compound	space group	system	method	remark	result	experiment
SnCuAg2	Pmn21, no. 31	at 20 GPa	PBEsol	-	density of states within about 0.2 eV of the Fermi energy 0.220 states/eV per atom	-
Sn2NiCu2Ag3	Pmm2, no. 25	-2.25% biaxial strain in the (001) plane	r²SCAN+rVV10	-	density of states within about 0.2 eV of the Fermi energy 0.329 states/eV per atom	-
WSnTe4	P3m1	-	LDA	-	density of states within about 0.2 eV of the Fermi energy 0.581 states/eV per atom	-
NbTa3CN3	Cm, no. 8	at 6 GPa	PBEsol	-	density of states within about 0.2 eV of the Fermi energy 0.304 states/eV per atom	-
Cd2SSe	P4/mmm	at 8 GPa	PBE	-	density of states within about 0.2 eV of the Fermi energy 0.077 states/eV per atom	-
Pd6InBBi	P-6, no. 174	on the lattice of Pd6AlBBi	r2SCAN	-	density of states within about 0.2 eV of the Fermi energy 0.306 states/eV per atom	-
Al3Co	Pm-3m, no. 221	+3% uniaxial strain along [111]	PBEsol	-	density of states within about 0.2 eV of the Fermi energy 0.383 states/eV per atom; energy relative to the unstrained structure 5.856 meV per atom	-
MoCrN2	P-3m1, no. 164	-1% biaxial strain in the (0001) plane	PW91	-	density of states within about 0.2 eV of the Fermi energy 0.631 states/eV per atom; avg. Fermi velocity vF 4.681 10⁵ m/s	-
Cu2PI	R-3m	-	AM05	-	density of states within about 0.2 eV of the Fermi energy 0.530 states/eV per atom; avg. Fermi velocity vF 6.566 10⁵ m/s	-
VTaN2	P-6m2, no. 187	on the lattice of TaNbN2	PBE	doubtful	density of states within about 0.2 eV of the Fermi energy 0.085 states/eV per atom	-
PtSnS2Se2	P-3m1, no. 164	-	SCAN	-	density of states within about 0.2 eV of the Fermi energy 0.069 states/eV per atom	-
SnMn3C	Pm-3m, no. 221	-	optB86b-vdW	-	density of states within about 0.2 eV of the Fermi energy 0.775 states/eV per atom; electron spin polarization in an energy window around EF -39.06 %; largest single-site spin moment (m_max) 1.060 Bohr magnetons	ordered moment = 2.4 μB (cubic antiperovskite, powder, for Mn, neutron diffraction)
NbTa2TiC4	R3m, no. 160	-2% biaxial strain in the (0001) plane	PBEsol	-	density of states within about 0.2 eV of the Fermi energy 0.300 states/eV per atom; energy relative to the unstrained structure 17.78 meV per atom; ⟨σ∥⟩ (tension positive) -13.53 GPa	-
TiV	P-6m2	-	PBE	-	density of states within about 0.2 eV of the Fermi energy 1.816 states/eV per atom; avg. Fermi velocity vF 2.386 10⁵ m/s	-
Cu5Ni2	C2/m, no. 12	-3% biaxial strain in the (001) plane	PBEsol	-	density of states within about 0.2 eV of the Fermi energy 0.593 states/eV per atom	-
L11 NiCu	R-3m	-	r2SCAN	doubtful	density of states within about 0.2 eV of the Fermi energy 0.801 states/eV per atom	-